First-principles data

Q: What does PBEsol+D3(BJ) give for arsenic substituting for sulfur (4-fold site) in covellite cupric sulfide [P6$_{3}$/mmc] (doped with 5.56% arsenic)?
A: The density of states within about 0.4 eV of the Fermi level is 0.325 states/eV per atom.

Q: What does PBEsol+D3(BJ) give for a (010) film of CaF2 (about 7 Å thick, with H for the outermost F)?
A: The electron affinity is 1.05 eV.

Q: What does r²SCAN+rVV10 give for a neutral K vacancy (4-fold site) in K3TaO8 [I-42m] (24-atom cell, from the pure elements) (remark: doubtful: it includes the strain energy of another functional's geometry)?
A: The formation energy is 4.83 eV.

Q: What does PBEsol give for LaYTaNbO8 [C2]?
A: The density is 6.822 g/cm³, the mean distance to the nearest neighbour is 1.967 Å, the lattice constant a is 7.067 Å, the lattice constant b is 11.14 Å, the lattice constant c is 5.084 Å and the β of the conventional cell is 130.0 °.

Task: estimate the PBE result for the (11$\bar{2}$0) face of TiHfCN [R3m] (t$_{film}$ = 4.7 Å).
Answer: surface energy 3.21 J/m2

Task: estimate the LAK result for the (0001) face of tin(IV) oxide (SnO$_{2}$) [P3$_{2}$21] (t$_{film}$ = 10.4 Å).
Answer: electron affinity 5.38 eV
Measurements on SnO2 (phase not stated) find an electron affinity of 4.3 eV (conduction band minimum relative to vacuum).

Task: estimate the r²SCAN result for the (100) face of zirconium platinum germanide ZrPtGe$_{2}$ [Pmn2$_{1}$] (t$_{film}$ = 6.2 Å).
Answer: density of states within about 0.2 eV of the Fermi level 0.429 states/eV per atom

Q: What does PBE give for the (001) face of NaCl-type lutetium monobismuthide (t$_{film}$ = 9.3 Å) (remark: doubtful)?
A: The density of states within about 0.2 eV of the Fermi level is 0.127 states/eV per atom.

Q: What does PW91 give for the (010) face of hafnium vanadium oxide HfVO$_{4}$ [Pc] (t$_{film}$ = 4.9 Å)?
A: The ionization potential is 5.17 eV.

Q: What does PET-OMat-S (machine-learned potential) give for BaCaMo2O8 [I-4]?
A: The bulk modulus is 61 GPa.

Q: What does r²SCAN give for the F_O defect (6-fold site) in tetragonal Sr2HfRuO6 [I4/m] (16.7% F substitution)?
A: The net spin moment of the cell is 1.004 μB and the largest spin moment on one atom is 0.782 μB.

Q: What does r²SCAN+rVV10 give for the titanium tantalum silicide TiTaSi$_{4}$ [F222]?
A: The density of states within about 0.2 eV of the Fermi level is 0.245 states/eV per atom.

Q: What does PET-OMat-S (machine-learned potential) give for the (110) face of ThPdSn intermetallic [F$\bar{4}$3m] (t$_{film}$ = 7.1 Å)?
A: The surface energy is 1.21 J/m2.

Task: estimate the MACE-MPA-0 (machine-learned potential) result for the (11$\bar{2}$0) face of BiCu intermetallic [P6$_{3}$/mmc] (t$_{film}$ = 4.4 Å).
Answer: surface energy 0.51 J/m2

Q: What does GFN1-xTB (tight binding) give for a sheet of NbS2?
A: The density of states within about 0.4 eV of the Fermi level is 0.906 states/eV per atom.

Task: estimate the r²SCAN result for chlorine substituting for selenium (next to 3 Ge) in a sheet of GeSb$_{2}$Se$_{4}$ (on 1 of 16 sublattice sites) (remark: doubtful: it includes the strain energy of another functional's geometry).
Answer: substitution energy -0.30 eV

Task: estimate the PBE result for the (0001) face of Zr$_{3}$CN [R$\bar{3}$] (t$_{film}$ = 5.3 Å).
Answer: work function 3.97 eV

Q: What does r²SCAN give for sulfur substituting for oxygen (site 4 of 4) in ordered Hf$_{0.5}$Zr$_{0.5}$O$_{2}$ [Pc] (on 1 of 16 sublattice sites) (remark: doubtful: it includes the strain energy of another functional's geometry)?
A: The substitution energy is 4.99 eV.

Task: estimate the PBEsol result for Sc substituting for Al in AgAlS2 [P3m1] (1 in 9).
Answer: substitution energy -1.87 eV

Q: What does r²SCAN give for indium monoiodide (InI) [Cmcm]?
A: The volume is 37.9 Å³/atom.
When it is measured, the volume is 37.20 Å³/atom (diffraction).

Task: estimate the LDA result for ordered Al$_{3}$Si$_{0.5}$Ge$_{0.5}$ [P$\bar{6}$m2].
Answer: calculated band gap 0.00 eV

Task: estimate the r²SCAN result for the (100) face of ordered HgSe$_{0.8}$Te$_{0.2}$ [I$\bar{4}$m2] (t$_{film}$ = 4.4 Å).
Answer: calculated smallest direct gap 1.228 eV

Q: What does PBE give for a neutral vacant nitrogen site (site 7 of 8) in ordered Si$_{2.5}$Ge$_{0.5}$N$_{4}$ [Pm] (calculated in a cell of 42 atoms)?
A: The mean outward shift of the defect site's first shell of neighbours is -0.064 Å and the largest shift of a host atom is 0.165 Å.

Task: estimate the PBEsol result for copper substituting for nickel in cobalt nickel silicide Co$_{3}$NiSi$_{4}$ [R3] (on 1 of 4 sublattice sites).
Answer: lattice constant a 6.226 Å, lattice constant c 7.666 Å, mean distance from the doped site to its 13 nearest neighbours 2.539 Å and change in volume per atom 0.621 %

Q: What does PBE+D3(BJ) give for the (11$\bar{2}$0) face of CaFCl [P6$_{3}$/mmc] (t$_{film}$ = 3.9 Å)?
A: The ionization potential is 7.86 eV.

Task: estimate the PBEsol result for a neutral N vacancy (site 8 of 8) in GeSi2N4 [Pm] (28-atom cell).
Answer: mean outward shift of the defect site's first shell of neighbours -0.098 Å and largest shift of a host atom 0.298 Å

Q: What does HSEsol give for the (111) face of cubic strontium difluoride (t$_{film}$ = 6.7 Å)?
A: The calculated band gap is 8.24 eV.

Q: What does LDA give for the barium strontium ruthenium oxide BaSrRuO$_{4}$ [I4mm]?
A: The density of states within about 0.4 eV of the Fermi level is 0.478 states/eV per atom.

Q: What does PET-MAD-S 1.6 (machine-learned potential) give for ordered Ga$_{0.4}$Al$_{0.6}$P$_{0.8}$As$_{0.2}$ [Cm]?
A: The volume is 20.9 Å³/atom.

Q: What does PBE give for the (100) face of magnesium cobalt oxide MgCoO$_{2}$ [Pmn2$_{1}$] (t$_{film}$ = 4.9 Å) (remark: not the ground state)?
A: The ionization potential is 3.94 eV.

Task: estimate the PBE result for As substituting for Te (site 1 of 6) in a sheet of BiSb3Te6 (1 in 12).
Answer: lattice constant a 4.277 Å, lattice constant b 7.424 Å, height between the outermost atoms 7.552 Å, mean distance from the doped site to its 3 nearest neighbours 2.773 Å and change in area per atom -2.207 %

Task: estimate the PBEsol result for Fe$_{6}$CoPtPd$_{2}$Ni$_{2}$ [Cm].
Answer: mean distance from Pt to its 12 nearest neighbours 2.591 Å and mean distance from Co to its 12 nearest neighbours 2.562 Å